DFT results

Q: What does HSE06 give for GeSi5 (#21) (+3% biaxial strain in (001), no Poisson relaxation)?
A: The theoretical energy gap is 0.91 eV.

Q: What does r2SCAN give for L21 GaNi2Fe (moments aligned ↑↑↓↓)?
A: The theoretical energy gap is 0.00 eV.

Q: What does evGW0@r2SCAN give for ScCl3 (P63/m)?
A: The theoretical energy gap is 6.68 eV.

Q: What does HSE06 give for ZnFeGe2O6 (#146)?
A: The theoretical energy gap is 0.00 eV.

Task: estimate the PBEsol result for Li7Cu (Cmmm) (+1.5% shear strain between [010] and [100]).
Answer: theoretical energy gap 0.00 eV

Task: estimate the SCAN+rVV10 result for BiKBaTe3 (#11).
Answer: theoretical energy gap 1.45 eV

Q: What does MVS give for VNiLa2O6 (#148)?
A: The theoretical energy gap is 0.00 eV.

Q: What does PBEsol give for InGa6As5Bi2 (Imm2) (+0.75% biaxial strain in the (001) plane)?
A: The theoretical energy gap is 0.00 eV.

Task: estimate the HSE06 result for V3Pd2Pt (P4/mmm) (+2.4% uniaxial strain along [110], other dimensions held).
Answer: theoretical energy gap 0.00 eV

Q: What does r2SCAN give for Bi2ScKO6 (#146) (R3 site ordering, fraction of unlike pairs = 100%)?
A: The theoretical energy gap is 0.78 eV.

Q: What does r2SCAN+D3(BJ) give for TaFeTe2 (P3m1) (spins parallel)?
A: The theoretical energy gap is 0.00 eV.

Q: What does HSE06 give for H2V2O5 (#12) ((001) biaxial strain, ε = +2.4%)?
A: The theoretical energy gap is 2.23 eV.
Experimentally, H2V2O5 (C2/m) has an optical gap of 1.2 eV (nanostructure, absorption onset from reflectance).

Q: What does TPSSh give for In2SbAsS6Se2 (#1)?
A: The theoretical energy gap is 2.65 eV.

Task: estimate the OFR2 result for Ga4Ag2YCa (#38) ([100] axis strained uniaxially by -4.5%).
Answer: theoretical energy gap 0.00 eV

Q: What does HSE06+D3 give for C3H20N4S10 (#42)?
A: The theoretical energy gap is 2.46 eV.

Task: estimate the HSE06 result for ZnAuAg3 (#15).
Answer: theoretical energy gap 0.00 eV